compound & symmetry & case & functional & remark & result & observed \\
\hline
CsKRb$_2$Mg$_4$Bi$_4$ & I4mm & - & hybrid DFT (HSE06) & - & calculated smallest direct gap 0.948 eV; hole mass (harmonic mean over directions) 0.425 m_e; shear modulus (Hill average) 11.97 GPa; Young's modulus (Hill average) 29.44 GPa; elastic constant C11 44.58 GPa; elastic constant C12 8.59 GPa & - \\
InAlB$_2$N$_4$ & Pm & - & evGW@r²SCAN & - & calculated smallest direct gap 3.915 eV & - \\
double perovskite Ba$_2$ScSbO$_6$ & - & ε$_{biax}$ = +0.75% in the (001) plane & r²SCANh+SOC & - & calculated smallest direct gap 5.081 eV & unstrained Ba2ScSbO6 (Fm-3m): band gap = 4.2 eV (powder, diffuse reflectance) \\
magnesium carbodiimide (MgCN$_2$) & Pnma & at a pressure of 3 GPa & DFT (PBEsol) & - & calculated smallest direct gap 4.287 eV & - \\
CuCNSe & P6$_3$mc & at the lattice parameters of CuCNS & DFT (r2SCAN) & - & calculated smallest direct gap 2.203 eV & - \\
In$_2$AlGaTe$_4$ & I$\bar{4}$2m & - & evGW0@r²SCAN & - & calculated smallest direct gap 0.577 eV & - \\
SrI2 & R-3m & - & evGW0@r²SCAN & - & calculated smallest direct gap 6.119 eV & - \\
YScIn2N4 & P4mm & - & DFT (LDA) & - & calculated smallest direct gap 0.521 eV & - \\
BaAuSeF & P4/nmm & - & SG4 & - & calculated smallest direct gap 0.453 eV & - \\
MgZnSn$_2$As$_4$ & I$\bar{4}$ & - & GW (G₀W₀@r²SCAN) & - & calculated smallest direct gap 0.975 eV & - \\
Cs$_5$K$_3$S$_2$Se$_2$ & Cm & +2.4% strain applied along the [100] axis & MS0 & - & calculated smallest direct gap 2.568 eV & - \\
BaSrNF & R3m & - & DD-r²SCANH & - & calculated smallest direct gap 3.585 eV & - \\
MgCdZn$_3$Se$_5$ & R3m & at the lattice parameters of MgCdZn$_3$S$_5$ & DSH & - & calculated smallest direct gap 3.018 eV & - \\
LiNbO3-type ZnSnO3 & R3c & +1% biaxial strain in the (11-20) plane & BLYP & - & calculated smallest direct gap 0.801 eV & unstrained ZnSnO3 (R3c): band gap = 3.4 eV \\
K$_2$ZnS$_2$ & Ibam & - & DFT (PBEsol) & - & calculated smallest direct gap 2.702 eV & optical gap = 3.9 eV (powder, diffuse reflectance) \\
CsK2OCl & P4/mbm & lattice parameters set to RbK2OCl values & DFT (r2SCAN) & - & calculated smallest direct gap 1.028 eV & - \\
zinc tin diphosphide (ZnSnP$_2$) & P$\bar{4}$m2 & ε$_{biax}$ = -0.8% in the (001) plane & v2-sregTM & - & calculated smallest direct gap 0.875 eV & ZnSnP2 (chalcopyrite, I-42d): band gap = 1.45 eV (300 K, direct, undoped) \\
cubic diamond (carbon) & - & shear strain of +2.25% between the [001] and [110] directions & evGW0@r²SCAN & - & calculated smallest direct gap 7.261 eV & unstrained C (diamond, Fd-3m): smallest direct gap = 7.3 eV (Γ25'v to Γ15c) \\
MgZn6O7 & R3m & - & r²SCAN+D3(BJ) & - & calculated smallest direct gap 1.333 eV & - \\
V$_2$MoO$_8$ & Cmm2 & +2% [001] uniaxial strain, lateral dimensions fixed & hybrid DFT (HSE06) & doubtful: it relaxed to a cell whose proportions differ from the given one's by over 8% & calculated smallest direct gap 3.129 eV; energy relative to the unstrained cell 0.155 meV/atom; uniaxial stress, positive in tension 0.120 GPa & - \\
Ga$_2$AsSb & Pmn2$_1$ & - & hybrid DFT (HSE06) & - & calculated smallest direct gap 0.730 eV & GaAs0.5Sb0.5 (alloy, F-43m): band gap = 0.81 eV \\
RbSnP & R3m & - & DD-RSH-CAM & - & calculated smallest direct gap 1.255 eV & - \\
mercuric cyanamide (HgCN$_2$) & P2$_1$/c & ε$_{biax}$ = +3% in the (010) plane & rVV10 & - & calculated smallest direct gap 1.933 eV & - \\
Cd2InAl3O8 & R-3m & - & B3PW91 & - & calculated smallest direct gap 4.026 eV & - \\
Al$_2$GeS & I$\bar{4}$2d & - & r²SCAN+rVV10 & - & calculated smallest direct gap 1.802 eV & - \\
AgMgCuSe2 & P2/c & - & DFT (LDA) & - & calculated smallest direct gap 1.332 eV & - \\
MgLi$_2$SiTe$_4$ & I$\bar{4}$2m & - & DFT (LDA) & - & calculated smallest direct gap 1.528 eV & - \\
β-Ge3N4 & P63/m & -1% biaxial strain in the (10-10) plane & evGW0@r²SCAN & - & calculated smallest direct gap 4.353 eV & - \\
NaCuS & P4/nmm & - & B3PW91 & - & calculated smallest direct gap 1.952 eV & - \\
LaCu$_2$BiO$_2$Se$_2$ & P4mm & ε$_{biax}$ = +1% in the (100) plane & r²SCAN+D3(BJ) & - & calculated smallest direct gap 0.490 eV & - \\
In$_2$AlNP$_2$ & I$\bar{4}$m2 & at the lattice parameters of In$_2$AlNAs$_2$ & HISS & - & calculated smallest direct gap 1.029 eV & - \\
In$_5$NP$_3$As & Imm2 & - & hybrid DFT (HSE06) & - & calculated smallest direct gap 0.555 eV & - \\